First-principles data

According to SevenNet-0 (machine-learned potential), rhombohedral In<sub>7</sub>PAs<sub>6</sub> (#160) has a V/N of 29.1 Å³/atom.
At the AM05 level, TaTi2KO6 (#99) (at a pressure of 10 GPa) (remark: not the ground state) shows a mean density of states in a window of roughly ±0.2 eV centred on E<sub>F</sub> of 0.275 states/eV per atom, a spin polarisation near the Fermi level of 74.74 % and a largest atomic spin magnetic moment of 1.173 μB.
At the TPSS level, TiWSi4 (Amm2) (remark: doubtful: it includes the strain energy of another functional's geometry) shows a formation energy from the elements of -0.28 eV/atom.
According to DFT (PBE), tetragonal ordered Zr<sub>0.5</sub>Hf<sub>0.5</sub>N (#123) has a formation energy from the elements of -1.87 eV/atom.
In experiments on Cu2O (Pn-3m), the C11 is 121 GPa, the C12 is 105 GPa (cuprite, simple cubic, quoted earlier experiment) and the C44 is 13.6 GPa (cuprite, 293 K). At the PET-OMat-S (machine-learned potential) level, cubic Cu<sub>2</sub>O (#224) shows an elastic constant C<sub>11</sub> of 100.0 GPa, an elastic constant C<sub>12</sub> of 111.0 GPa and an elastic constant C<sub>44</sub> of 4.27 GPa.
According to DFT-LDA, rhombohedral AlInPAs (#160) (biaxial ε<sub>∥</sub> = +1.6%, (11-20) plane) has an electron effective mass m* of 0.08 m_0.
According to DFT (PBEsol), tetragonal Hf<sub>4</sub>NbN<sub>5</sub> (#139) (biaxial ε<sub>∥</sub> = +1.5%, (001) plane) has a unit cell dimension a of 3.207 angstrom, a c-axis lattice parameter of 22.31 angstrom, a density of 12.69 g/cm3, an average nearest-neighbour interatomic distance of 2.217 angstrom, a distance from nitrogen to the closest atom in its first coordination shell of 2.171 angstrom and a distance from nitrogen to the furthest atom in its first coordination sphere of 2.269 angstrom.
At the SevenNet-l3i5 (machine-learned potential) level, tetragonal Hf<sub>5</sub>Nb<sub>3</sub>C<sub>8</sub> (#123) (17% unlike-species pairs, P4/mmm ordering) shows a formation energy from the elements of -0.83 eV/atom.
According to PET-OMat-S (machine-learned potential), orthorhombic HfWO<sub>5</sub> (#31) (biaxial ε<sub>∥</sub> = -2%, (010) plane) has a V/N of 14.2 Å³/atom.
According to MS2, tetragonal CsZr<sub>2</sub>P<sub>2</sub> (#139) has a mean density of states in a window of roughly ±0.2 eV centred on E<sub>F</sub> of 0.473 states/eV per atom.
According to DFT (PBE), hexagonal WMo<sub>2</sub>N<sub>3</sub> (#194) has a mean density of states in a window of roughly ±0.4 eV centred on E<sub>F</sub> of 0.471 states/eV per atom.
According to revTPSS, trigonal CoNiSi (#156) (in the PtNiSi lattice) has a mean density of states in a window of roughly ±0.2 eV centred on E<sub>F</sub> of 0.706 states/eV per atom, a spin polarisation near the Fermi level of -35.68 % and a largest atomic spin magnetic moment of 1.254 μB.
At the rev-vdW-DF2 level, rhombohedral TaMo (#166) (biaxial ε<sub>∥</sub> = +3%, (0001) plane) shows a V/N of 17.3 Å³/atom.
According to DFT (PBE), RuNi2AgAl4 (R-3m) (+2.4% biaxial strain in the (0001) plane) has a mean density of states in a window of roughly ±0.2 eV centred on E<sub>F</sub> of 0.325 states/eV per atom, a strain energy of 13.44 meV atom⁻¹ and an average in-plane normal stress (+ tensile, − compressive) of 6.572 GPa.
In experiments on MgTe (P63mc), the band gap is 3.49 eV (β, wurtzite, direct). At the GW (G₀W₀@PBEsol) level, wurtzite MgTe shows a theoretical VBM–CBM gap of 3.48 eV.
At the r2SCAN meta-GGA level, a sheet of CuAlPBr (-0.5% biaxial strain in its plane) (remark: doubtful) shows a mean density of states in a window of roughly ±0.2 eV centred on E<sub>F</sub> of 0.461 states/eV per atom.
According to rigid-ion Morse (force field), delafossite ScCuO<sub>2</sub> (#166) (strained +1.5% in shear between [11-20] and [1-100]) has a strain energy of 0.702 meV atom⁻¹ and a τ<sub>shear</sub> of 1.179 GPa.
According to MACE-MPA-0 (machine-learned potential), cubic TaMnCoAl (#216) ([110] axis strained uniaxially by +1.5%) has a V/N of 13.2 Å³/atom.
According to PBE+D3(BJ), hexagonal PbHgSeTe (#186) (biaxial ε<sub>∥</sub> = +0.8%, (0001) plane) has a strain energy of 0.691 meV atom⁻¹ and an average in-plane normal stress (+ tensile, − compressive) of 0.398 GPa.
According to PBEsol0, trigonal GeTiO<sub>4</sub> (#164) has a theoretical direct gap E<sub>g</sub>,dir of 5.607 eV.
At the DFT (PBEsol) level, hexagonal NaSnN (#186) ([0001] axis strained uniaxially by -2%) (remark: without LO-TO splitting) shows a highest optical phonon frequency at Γ of 522 cm^-1.
At the GFN1-xTB (tight binding) level, SnSiGe8C2 (Cm) shows a V/N of 20.2 Å³/atom.
According to PET-MAD-S 1.6 (machine-learned potential), tetragonal PbCd<sub>2</sub>F<sub>6</sub> (#139) (biaxial ε<sub>∥</sub> = -1.5%, (001) plane) has a V/N of 14.1 Å³/atom.
At the MACE-MPA-0 (machine-learned potential) level, tetragonal Ag<sub>2</sub>MnSnS<sub>4</sub> (#121) shows a V/N of 23.9 Å³/atom.